AM05 run on MgSe (magnesium selenide) (P3m1) finished: volume = 27.0 Å³/atom
DFT (PBEsol) run on ZrWV2 (Fm-3m) finished: volume = 15.5 Å³/atom
DFT (r2SCAN) run on BeAg2TiS4 (I-42m), uniaxially strained by -2% along [100] finished: volume = 20.1 Å³/atom
DFT (r2SCAN) run on Y4Zr3TaAs4 (C2/m) finished: volume = 21.7 Å³/atom
SCAN+rVV10 run on 2H-InCuO2 finished: volume = 13.6 Å³/atom; vs experiment: InCuO2 (R-3m): volume = 13.60 Å³/atom (diffraction)
TM run on Sr4O3 (P-43m) finished: volume = 26.4 Å³/atom
DFT (r2SCAN) run on YSc3In2N6 (P3m1), +4.5% biaxial strain in the (10-10) plane finished: volume = 13.2 Å³/atom
hybrid DFT (HSE06) run on CrPdFe2Ni2 (Imm2) (remark: not the ground state) finished: volume = 13.3 Å³/atom
DFT (PBEsol) run on TaWTi (Amm2) finished: volume = 16.4 Å³/atom
HISS+SOC run on La4CuIn3 (Pmm2), +0.5% uniaxial strain along [010] finished: volume = 31.5 Å³/atom
r2SCAN+rVV10 run on monoclinic WO3 (P21/c), -3% uniaxial strain along [100] finished: volume = 12.4 Å³/atom; vs experiment: unstrained WO3 (P21/c): volume = 13.22 Å³/atom (diffraction)
PET-OMat-S (machine-learned potential) run on RbTlCuAuI4 (C2), uniaxially strained by -0.5% along [100] finished: volume = 42.9 Å³/atom
MS2 run on Au3Cu (Pm-3m) finished: volume = 15.8 Å³/atom; vs experiment: volume = 15.58 Å³/atom (diffraction)
DFT (r2SCAN) run on BaScCuSe3 (Cmcm) finished: volume = 24.1 Å³/atom
PET-OMat-S (machine-learned potential) run on ordered LiMg0.5Zn0.5Bi (P-4m2) finished: volume = 25.4 Å³/atom
DFT (PBEsol) run on Ag3NbSe4 (P-43m) finished: volume = 28.2 Å³/atom
N12 run on Ag2HgO4 (I41/a) finished: volume = 12.8 Å³/atom
DFT-LDA run on Y6InBiO2 (Fm-3m) finished: volume = 20.5 Å³/atom
hybrid DFT (HSE06) run on PbPtO4 (I41md) finished: volume = 12.2 Å³/atom
OFR2 run on BaMgGa3 (F222) finished: volume = 22.9 Å³/atom
HISS run on ordered In0.5Ga0.5Sb (Cm) finished: volume = 31.3 Å³/atom
optB88-vdW run on ordered ScSe0.5S0.5 (P63/mmc) finished: volume = 19.0 Å³/atom
DFT (r2SCAN) run on Sr3AsFBr2 (P4/mmm) finished: volume = 32.5 Å³/atom
DFT (PBEsol) run on Mo2Cr3Fe (R-3m), uniaxially strained by -3% along [11-20] finished: volume = 12.3 Å³/atom
HSE12s run on VPt (P4/mmm), +1.5% biaxial strain in the (100) plane finished: volume = 14.1 Å³/atom; vs experiment: unstrained VPt (P4/mmm): volume = 14.08 Å³/atom (diffraction)
DFT (PBEsol) run on IrPdGeSi (Pmn21) finished: volume = 14.9 Å³/atom
GFN1-xTB (tight binding) run on 2H-tungsten diselenide, uniaxially strained by +3% along [11-20] finished: volume = 19.3 Å³/atom; vs experiment: unstrained WSe2 (P63/mmc): volume = 20.26 Å³/atom (diffraction)
HISS+SOC run on PtN2 (Pa-3) finished: volume = 9.0 Å³/atom
mBEEF run on AgAcPH (P4/nmm) finished: volume = 18.9 Å³/atom
DFT (PBEsol) run on K2Na2OSe (P4mm) finished: volume = 22.2 Å³/atom
PET-OMAD-S+D3(BJ) (machine-learned potential) run on MgCu2In2S5 (Cm) finished: volume = 20.5 Å³/atom
DFT (PBEsol) run on WNi6Zn (P4/mmm), -1% biaxial strain in the (001) plane finished: volume = 11.1 Å³/atom